* Al2NP (space group Pmn2_1, No. 31), +2% isotropic strain within the (001) plane: TASK calculated band-gap energy 1.3 eV
* half-Heusler ZrCoBi: PET-MAD-S 1.6 (machine-learned potential) average κL at 300 K 15.36 W m-1 K-1, average κL at 300 K (isotopically pure) 15.62 W m-1 K-1 [experiment: thermal conductivity = 8.9 W/(m K) (polycrystal, 295 K, less the electrons' part, laser flash)]